Computed values

crystal; symmetry; case; experiment; method; result
Ni₃Cu₃Al₂; P4̄m2; (110)-plane biaxial strain: -1.5%; -; PBEsol; "cell parameter a 3.651 angstrom; unit cell dimension c 6.716 angstrom; ρ_calc 7.808 g cm⁻³; average distance from each atom to its closest neighbor 2.464 angstrom; min. Ni–1NN distance 2.448 angstrom; maximum first-shell Ni–neighbour separation r_max 2.618 angstrom"
BiVSe₄; P6̄m2; -; -; PBE+D3(BJ); "cell parameter a 3.503 angstrom; unit cell dimension c 12.96 angstrom; ρ_calc 6.942 g cm⁻³; average distance from each atom to its closest neighbor 2.713 angstrom; min. Bi–1NN distance 2.883 angstrom; maximum first-shell Bi–neighbour separation r_max 2.883 angstrom"
FeB-type HfSi; Pnma; +1% biaxial strain in the (001) plane; "HfSi (Pnma): a = 6.889, b = 3.772, c = 5.223 Å (diffraction, on the paper's own axes); unstrained HfSi (FeB type, Pnma): density = 10.27 g/cm³"; PBEsol; "cell parameter a 6.907 angstrom; lattice constant b 3.804 angstrom; unit cell dimension c 5.184 angstrom; ρ_calc 10.07 g cm⁻³; average distance from each atom to its closest neighbor 2.579 angstrom; min. Si–1NN distance 2.471 angstrom"
Li₂Mn₃TeO₈; P6₃mc; -; -; PBE+U; "cell parameter a 6.058 angstrom; unit cell dimension c 9.887 angstrom"
TiFe3O6; R3; +1% biaxial strain in the (0001) plane; -; PBE; "cell parameter a 5.113 angstrom; unit cell dimension c 13.89 angstrom; ρ_calc 4.933 g cm⁻³; average distance from each atom to its closest neighbor 1.943 angstrom; min. Fe–1NN distance 1.951 angstrom; maximum first-shell Fe–neighbour separation r_max 2.190 angstrom"
TiPtNi₂Si₄; Pm; -; -; PBEsol; "cell parameter a 5.287 angstrom; lattice constant b 3.534 angstrom; unit cell dimension c 5.807 angstrom; ρ_calc 7.234 g cm⁻³; average distance from each atom to its closest neighbor 2.322 angstrom; conventional unit-cell parameter β 90.81 degrees"
NiZnInSb; P3m1; (0001)-plane biaxial strain: +1%; -; PBE; "cell parameter a 4.285 angstrom; unit cell dimension c 5.053 angstrom; ρ_calc 7.455 g cm⁻³; average distance from each atom to its closest neighbor 2.603 angstrom; min. In–1NN distance 2.693 angstrom; maximum first-shell In–neighbour separation r_max 2.874 angstrom"
tetradymite-type Sb₂SeTe₂; -; +2.4% uniaxial strain parallel to [0001]; unstrained Sb2SeTe2 (tetradymite type, R-3m): a = 4.188, c = 29.937 Å; PBE+D3(BJ); "cell parameter a 4.166 angstrom; unit cell dimension c 30.01 angstrom; ρ_calc 6.381 g cm⁻³; average distance from each atom to its closest neighbor 2.987 angstrom; min. Se–1NN distance 2.998 angstrom; maximum first-shell Se–neighbour separation r_max 2.998 angstrom"
hexagonal Ge2Sb2Te5; P-3m1; -0.5% uniaxial strain along [1-100]; "unstrained Ge2Sb2Te5 (stable trigonal, P-3m1): a = 4.2, c = 17.2 Å (electron diffraction); unstrained Ge2Sb2Te5 (trigonal, P-3m1): density = 6.35 g/cm³ (single crystal, X-ray density)"; rev-vdW-DF2; "cell parameter a 4.261 angstrom; unit cell dimension c 17.17 angstrom; ρ_calc 6.296 g cm⁻³; average distance from each atom to its closest neighbor 2.996 angstrom; min. Te–1NN distance 2.981 angstrom; maximum first-shell Te–neighbour separation r_max 3.192 angstrom"
ordered Sc₀.₅Ga₀.₂₅Al₀.₂₅N; P3m1; (0001)-plane biaxial strain: -2%; -; PBEsol; "cell parameter a 3.251 angstrom; unit cell dimension c 10.69 angstrom; ρ_calc 4.116 g cm⁻³; average distance from each atom to its closest neighbor 1.964 angstrom; min. Ga–1NN distance 1.967 angstrom; maximum first-shell Ga–neighbour separation r_max 1.974 angstrom"
ordered AlP₀.₂As₀.₈; R3m; (0001)-plane biaxial strain: -0.5%; -; PBEsol; "cell parameter a 3.967 angstrom; unit cell dimension c 48.96 angstrom; ρ_calc 3.475 g cm⁻³; average distance from each atom to its closest neighbor 2.424 angstrom; min. As–1NN distance 2.441 angstrom; maximum first-shell As–neighbour separation r_max 2.458 angstrom"
Ti₃C₂Ge; P6₃/mmc; -; a = 3.087 Å (powder, X-ray diffraction), density = 5.55 g/cm³ (theoretical density from lattice parameters); PBE; "cell parameter a 3.097 angstrom; unit cell dimension c 17.91 angstrom; ρ_calc 5.366 g cm⁻³; average distance from each atom to its closest neighbor 2.222 angstrom; min. C–1NN distance 2.091 angstrom; maximum first-shell C–neighbour separation r_max 2.200 angstrom"